Computed values

## hafnium(IV) sulfide (HfS2) (space group No. 12)
PET-MAD-S 1.6+D3(BJ) (machine-learned potential) results
volume: 22.5 Å³ per atom

## SrMgTi2N4 (space group P4mm)
r2SCAN results
volume: 13.5 Å³ per atom

## Pb2ZnSnSe4 (space group No. 10)
PBEsol results
volume: 25.2 Å³ per atom

## CaPtP (space group No. 187)
PET-OMat-S (machine-learned potential) results
volume: 20.3 Å³ per atom

## Ga2TaAsO8 (space group Cmmm)
LDA results
volume: 10.0 Å³ per atom

## RhGa2In (space group No. 119)
HSE06 results
volume: 16.5 Å³ per atom

## Zn2SeCl2 (space group No. 12)
rVV10 results
remark: doubtful: it relaxed to a cell whose proportions differ from the given one's by over 8%
volume: 21.1 Å³ per atom

## Li2ClI (space group I-42d), +3% biaxial strain in the (001) plane
vdW-DF3-opt1 results
volume: 25.7 Å³ per atom

## nickel disilicide (NiSi2) (space group No. 225)
OFR2 results
volume: 13.0 Å³ per atom
observed: volume = 13.17 Å³/atom (diffraction)

## BeCdGe2As4 (space group I-4)
PET-OMAD-S (machine-learned potential) results
volume: 22.2 Å³ per atom

## epsilon-Ag3Sn (space group No. 59)
HSE06 results
volume: 19.1 Å³ per atom
observed: volume = 18.49 Å³/atom (diffraction)

## Zr6WPt (space group No. 139)
r²SCAN+SOC results
volume: 20.7 Å³ per atom

## HgCd3O4 (space group No. 47), +3% uniaxial strain along [010]
BEEF-vdW results
volume: 14.4 Å³ per atom

## TiMo5Ge2 (space group P-4m2)
optB88-vdW results
volume: 15.4 Å³ per atom

## TiV2Mo9 (space group No. 71)
WC results
volume: 15.0 Å³ per atom

## Zr2CoSi2 (space group C2/m), +1.6% uniaxial strain along [010]
r²SCAN+rVV10 results
volume: 15.9 Å³ per atom

## In2Ga4AsP3Bi2 (space group No. 5)
HSE06 results
volume: 26.0 Å³ per atom

## CaGa2S2Se2 (space group No. 66)
r²SCAN+rVV10 results
volume: 23.3 Å³ per atom

## InGa4PAs4 (space group No. 8)
PBEsol0 results
volume: 22.7 Å³ per atom

## chalcopyrite CuGaTe2 (space group I-42d)
r²SCAN+rVV10+SOC results
volume: 26.9 Å³ per atom

## BrI (space group Cmcm)
PET-OMAD-S+D3(BJ) (machine-learned potential) results
volume: 32.4 Å³ per atom

## niobium diarsenide (NbAs2) (space group No. 12), -3% biaxial strain in the (100) plane
HISS+SOC results
volume: 16.8 Å³ per atom
observed: unstrained NbAs2 (C2/m): volume = 18.01 Å³/atom (295 K, diffraction)

## CaPbSO6 (space group No. 149)
HISS+SOC results
volume: 12.1 Å³ per atom

## La4N2O3 (space group No. 12)
MACE-MPA-0 (machine-learned potential) results
volume: 19.4 Å³ per atom

## Ag2CdGeS4 (space group No. 82), +2.25% biaxial strain in the (001) plane
PBEsol+D3(BJ) results
volume: 21.9 Å³ per atom

## Y2H2SeS3 (space group No. 6), -0.75% uniaxial strain along [010]
rVV10 results
volume: 22.1 Å³ per atom

## RbKZnSn (space group No. 11)
PBEsol results
volume: 36.1 Å³ per atom

## In2GaP2Sb (space group No. 1)
PET-OMAD-S (machine-learned potential) results
volume: 26.1 Å³ per atom

## IrPdGe (space group No. 189)
SevenNet-l3i5 (machine-learned potential) results
volume: 15.4 Å³ per atom

## zinc blende ZnS, +1% biaxial strain in the (111) plane
PET-OMat-S (machine-learned potential) results
volume: 20.5 Å³ per atom
observed: unstrained ZnS (F-43m): volume = 19.09 Å³/atom (diffraction)

## Ba5SrZn2 (space group No. 139)
PBEsol results
volume: 43.9 Å³ per atom

## C3BrN (space group No. 11), at 3 GPa
r²SCAN+D3(BJ) results
volume: 15.6 Å³ per atom